Simulation summary

- niobium silicide Nb8Si (I4/mmm, no. 139): r²SCAN (remark: doubtful: the cell is unstable against strain in DFT) elastic stiffness constant C11 169.1 GPa, elastic stiffness constant C12 236.0 GPa, elastic stiffness constant C13 138.3 GPa, elastic stiffness constant C33 230.9 GPa, elastic stiffness constant C44 46.63 GPa
- Ga3AlP3As (Pmm2): TASK calculated Eg (direct) 2.413 eV
- Y2SSe2 (R3m, no. 160), on the lattice of Bi2SSe2: rev-vdW-DF2 VRH shear modulus G 14.38 GPa, Young's modulus (Voigt–Reuss–Hill average) 36.21 GPa, elastic stiffness constant C11 82.46 GPa, elastic stiffness constant C12 21.30 GPa, elastic stiffness constant C13 8.19 GPa
- C2H8N4O3 (P21/c), at 2 GPa: rVV10 volume 7.9 Å^3/atom; vs expt.: C2H8N4O3 (P21/c) at ambient pressure: volume 8.65 Å³/atom (293 K, diffraction)
- Ta3NbO10 (P1), +1.5% uniaxial strain along [100]: GW (G0W0 from PBEsol) calculated band gap 4.42 eV
- Cs2HfF4I2 (I4/mmm, no. 139): r²SCAN wavenumber of the lowest-lying optical phonon at the Brillouin zone centre (negative if imaginary) -41.20 cm-1
- YAgSSe (P2_1, no. 4): AM05 average electron effective mass 0.41 mₑ
- Sn3S2Se2Te2 (P3m1, no. 156): HSE06+D3(BJ) calculated band gap 0.00 eV
- strontium titanium oxide SrTiO3 (Amm2, no. 38): AM05 average electron effective mass 0.57 mₑ; vs expt.: SrTiO3 (Pm-3m): electron mass 1.8 mₑ (roughly, a density-of-states mass, at light doping, below 9 K, from the electronic specific heat, on Nb-doped single crystals)
- SeO3 (Cmcm, no. 63), at 4 GPa: HSE06+D3 lattice constant a 5.494 Å, unit-cell parameter b 9.390 Å, c-axis lattice parameter 4.929 Å, crystallographic density Dx 3.316 g/cm^3, mean nearest-neighbour distance 1.585 Å, minimum first-shell distance around Se 1.574 Å; vs expt.: SeO3 (tetragonal, P-421c) at ambient pressure: density 3.44 g/cm³ (298 K)
- K5AgO2Se (P4/mmm, no. 123): LDA calculated band gap 1.45 eV
- magnesium cadmium mercury telluride Mg4CdHgTe6 (P1, no. 1): BLYP+D3 average electron effective mass 0.15 mₑ
- mitrofanovite Pt3Te4: TPSS electronic DOS in a window of about ±0.2 eV centered on the Fermi energy 0.328 states/eV per atom
- strontium aluminum niobium oxide Sr2AlNbO6 (P4/mmm, no. 123), +2% uniaxial strain along [001]: PBEsol calculated band gap 0.57 eV
- Ba3RhC3N3 (P63/m), -0.8% uniaxial strain along [11-20]: r²SCAN c-axis lattice parameter 5.817 Å, crystallographic density Dx 4.569 g/cm^3, mean nearest-neighbour distance 1.754 Å, minimum first-shell distance around Ba 2.743 Å, longest Ba bond length in the first coordination shell 3.585 Å, average strain perpendicular to the loading direction 0.258 %; vs expt.: unstrained Ba3RhC3N3 (P63/m): a = 9.233, c = 5.816 Å (293 K, synchrotron powder diffraction)
- RuCoNi2 (Imm2): PBEsol lattice constant a 2.516 Å, unit-cell parameter b 8.171 Å, c-axis lattice parameter 4.381 Å, crystallographic density Dx 10.23 g/cm^3, mean nearest-neighbour distance 2.496 Å, minimum first-shell distance around Co 2.494 Å
- mercury phosphide HgP2 (P6_3/mmc, no. 194), +3% biaxial strain in the (0001) plane, other dimensions held: r2SCAN+D3(BJ) mean in-plane stress σ∥ (positive = tensile) 3.799 GPa
- Co-Pt-Ni compound CoPtNi2 (P4/mmm, no. 123): PBEsol+DMFT largest persistent d-electron local moment in the paramagnet 1.369 Bohr magnetons, maximum equal-time d-shell moment 1.804 Bohr magnetons, quasiparticle mass renormalization 2.645
- lithium nickel nitride Li4NiN2 (Immm, no. 71): PBEsol+SOC (remark: not the ground state) magnetic moment 0.26 μB per atom
- Mn4WIn3 (P4/mmm): PBEsol crystallographic density Dx 10.15 g/cm^3, mean nearest-neighbour distance 2.687 Å, lattice constant a 2.999 Å, c-axis lattice parameter 13.62 Å, mean first-shell distance at the Mn site 2.812 Å
- Cs2CuAuCl2Br4 (I4/mmm), -2% uniaxial strain along [100]: MACE-MPA-0 (machine-learned potential) strain energy 0.438 meV/atom, uniaxial tensile stress (negative in compression) -0.207 GPa
- Zr-Mn-In compound Zr2MnIn (P4/mmm, no. 123): r²SCAN elastic stiffness constant C11 218.0 GPa, elastic stiffness constant C12 63.24 GPa, elastic stiffness constant C13 106.2 GPa, elastic stiffness constant C33 145.2 GPa, Poisson's ratio (Voigt–Reuss–Hill average) 0.334, polycrystalline longitudinal sound velocity 4.951 km s⁻¹
- Ga-Bi compound GaBi5 (C2/c, no. 15), at 6 GPa: PBEsol+D3(BJ) electronic DOS in a window of about ±0.4 eV centered on the Fermi energy 0.507 states/eV per atom
- Hf4Ir3RhPt4Zn4 (P-43m, no. 215): MACE-MPA-0 (machine-learned potential) elastic stiffness constant C11 141.9 GPa, elastic stiffness constant C12 222.1 GPa, elastic stiffness constant C44 85.01 GPa
- Pb3CdSeTe3 (Cm), +3% biaxial strain in the (001) plane, other dimensions held: PET-OMat-S (machine-learned potential) strain energy 17.17 meV/atom, mean in-plane stress σ∥ (positive = tensile) 2.508 GPa
- calcium iridium cobalt silicide CaIrCoSi2 (C2, no. 5): PBEsol formation energy per atom -0.81 eV per atom
- Rb2SI4 (I4/mmm, no. 139): AM05 formation energy per atom -0.85 eV per atom
- Ta-Ru-Au compound TaRu4Au (F-43m, no. 216), on the lattice of TaFe4Au: WC electronic DOS in a window of about ±0.2 eV centered on the Fermi energy 1.000 states/eV per atom
- MnIrCoAl (P4/nmm), +1.6% uniaxial strain along [001]: PBEsol lattice constant a 4.120 Å, c-axis lattice parameter 5.911 Å, crystallographic density Dx 11.03 g/cm^3, mean nearest-neighbour distance 2.523 Å, minimum first-shell distance around Al 2.540 Å, longest Al bond length in the first coordination shell 2.559 Å
- lead aluminum oxide PbAl2O4 (P2_1/m, no. 11): SevenNet-l3i5+D3(BJ) (machine-learned potential) volume 11.7 Å^3/atom; vs expt.: PbAl2O4 (P1): volume 14.14 Å³/atom (diffraction)
- PdInSn (R3m): PET-OMat-S (machine-learned potential) formation energy per atom -0.24 eV per atom
- Mg-Cd-Y-Cu compound Mg2CdY3Cu3 (Amm2, no. 38), -0.75% biaxial strain in the (001) plane: MS-PBEl electronic DOS in a window of about ±0.2 eV centered on the Fermi energy 0.769 states/eV per atom